Compound & Space group & Case & observed & Theory & Remark & Result \\
\hline
ScHf₃N₂ & No. 164 & neutral Sc_Hf defect, 36-atom supercell, elemental reference states & - & HSE06 & doubtful: it includes the strain energy of another functional's geometry & defect formation enthalpy ΔHf -0.03 eV \\
copper(I) tetracyanoborate & No. 215 & Hf_Cu defect, 1 of 4 replaced & - & r2SCAN+rVV10 & - & calculated maximum gap around the Fermi energy 1.765 eV; calculated highest occupied to lowest unoccupied eigenvalue gap 0.000 eV \\
Ta₃MoAsP₃ & No. 38 & neutral V_Ta defect (next to 2 As and 4 P), 24-atom simulation cell & - & HSE06 & - & density of states within about 0.4 eV of the Fermi energy 0.309 states/eV per atom \\
Fe2Co2Al7 & C2/m & (010) surface, 11.1 Å film & - & HSE06 & doubtful: the k-mesh, or the interpolation on it, may be too coarse & work function 4.01 eV \\
bismuth selenochloride & No. 62 & - & - & MACE-MPA-0 (machine-learned potential) & - & volume 30.5 Å3/atom \\
InGa₃N₄(100) surface & No. 121 & thickness t = 9.3 Å & - & HISS & - & electron affinity (EA) 3.01 eV \\
Mg₂SnGe₃O₆ & No. 8 & - & - & r2SCAN & - & formation energy per atom -1.66 eV atom⁻¹ \\
Ca₃ScAu₄ & No. 123 & Ag_Au defect (14-fold site), 1 of 16 replaced & - & r2SCAN & - & mean distance between the dopant and its 14 nearest neighbours 3.332 Å; relative change in volume per atom 0.270 % \\
Sc₂NiIn₂Sn₄(100) surface & No. 65 & thickness t = 6.3 Å & - & HISS & doubtful: it includes the strain energy of another functional's geometry & surface energy γ 1.01 J/m² \\
Co4CuSe8 & F-43m & (001) surface, 4.9 Å film & - & vdW-DF3-opt2 & doubtful: it includes the strain energy of another functional's geometry & surface energy γ 0.53 J/m² \\
TeO$_3$ & R-3c, #167 & Au incorporated on the Te sublattice, doped with 25% gold & undoped TeO3 (R-3c): band gap 3.1 eV (reanalysis of a published diffuse reflectance spectrum) & rSCAN & - & calculated maximum gap around the Fermi energy 1.329 eV; calculated highest occupied to lowest unoccupied eigenvalue gap 0.000 eV \\
BaO₄ & No. 15 & - & - & vdW-DF-cx & doubtful: it includes the strain energy of another functional's geometry & formation energy per atom -1.25 eV atom⁻¹ \\